Ge₅Si (P-3m1, no. 164) by GGA-PBEsol (remark: without LO-TO splitting) -> top zone-centre optical mode 386 cm^-1
InBN₂ (P3m1, no. 156) by MACE-MPA-0 (machine-learned potential) (remark: without LO-TO splitting) -> top zone-centre optical mode 1050 cm^-1
TiMg₂GeO₆ (R3, no. 146) by rigid-ion Morse (force field) (remark: without LO-TO splitting) -> top zone-centre optical mode 831 cm^-1
BaSnP2O8 (C2/m), -1.5% uniaxial strain along [010] by GGA-PBE (remark: without LO-TO splitting) -> top zone-centre optical mode 1133 cm^-1
GeHfO4 (P-421m) by MACE-MPA-0 (machine-learned potential) (remark: without LO-TO splitting) -> top zone-centre optical mode 780 cm^-1
dhcp aluminum (P6₃/mmc, no. 194), at 6 GPa by MEAM (force field) (remark: without LO-TO splitting) -> top zone-centre optical mode 353 cm^-1
gallium tantalate (Pmc2₁, no. 26) by MACE-MPA-0 (machine-learned potential) (remark: without LO-TO splitting) -> top zone-centre optical mode 756 cm^-1
TaSi3C4 (P3m1) by SevenNet-0 (machine-learned potential) (remark: without LO-TO splitting) -> top zone-centre optical mode 822 cm^-1
Zn₂PI (R3m, no. 160) by PET-MAD-S 1.6+D3(BJ) (machine-learned potential) (remark: without LO-TO splitting) -> top zone-centre optical mode 367 cm^-1
LuInGa2O6 (P-3m1), -3% biaxial strain in the (0001) plane, other dimensions held by GGA-PBEsol (remark: without LO-TO splitting) -> top zone-centre optical mode 724 cm^-1
NbMo (Cmmm) by GGA-PBEsol (remark: without LO-TO splitting) -> top zone-centre optical mode 253 cm^-1
WSiC₂ (Cm, no. 8) by PET-OMAD-S (machine-learned potential) (remark: without LO-TO splitting) -> top zone-centre optical mode 813 cm^-1
SnNaP (P6₃mc, no. 186), +3% biaxial strain in the (10-10) plane, other dimensions held by GGA-PBE (remark: without LO-TO splitting) -> top zone-centre optical mode 297 cm^-1
ZrPtS2Se2 (P2/m) by PBE+D3(BJ) (remark: without LO-TO splitting) -> top zone-centre optical mode 311 cm^-1
FeSr₂SO₆ (Fm-3m, no. 225) by PET-OMat-S (machine-learned potential) (remark: without LO-TO splitting) -> top zone-centre optical mode 702 cm^-1
ordered Si₀.₁₂₅Ge₀.₈₇₅ (P-43m, no. 215) by GFN1-xTB (tight binding) (remark: without LO-TO splitting) -> top zone-centre optical mode 305 cm^-1
Hf₂P (P-62m, no. 189) by SevenNet-0 (machine-learned potential) (remark: without LO-TO splitting) -> top zone-centre optical mode 378 cm^-1
ordered AlSe₀.₇₅S₀.₂₅ (P3m1, no. 156) by PET-OMAD-S+D3(BJ) (machine-learned potential) (remark: without LO-TO splitting) -> top zone-centre optical mode 468 cm^-1
CsCl-type MgPd (Pm-3m), +3% uniaxial strain along [001] by LDA (remark: without LO-TO splitting) -> top zone-centre optical mode 264 cm^-1
CuAu-ordered Ga2PAs (P-4m2) by PET-OMat-S (machine-learned potential) (remark: without LO-TO splitting) -> top zone-centre optical mode 332 cm^-1
palladium diphosphide (C2/c, no. 15), +0.5% biaxial strain in the (001) plane by LDA (remark: without LO-TO splitting) -> top zone-centre optical mode 470 cm^-1
Ag2CuSn (P3m1) by MACE-MPA-0 (machine-learned potential) (remark: without LO-TO splitting) -> top zone-centre optical mode 171 cm^-1
matlockite-type SrFBr (P4/nmm), -2% uniaxial strain along [110] by GGA-PBE (remark: without LO-TO splitting) -> top zone-centre optical mode 283 cm^-1
aluminum arsenide, +1% biaxial strain in the (001) plane by GGA-PBEsol (remark: without LO-TO splitting) -> top zone-centre optical mode 349 cm^-1 [lab value: unstrained AlAs (zinc blende, F-43m): highest zone-centre phonon 363 cm⁻¹ (Raman)]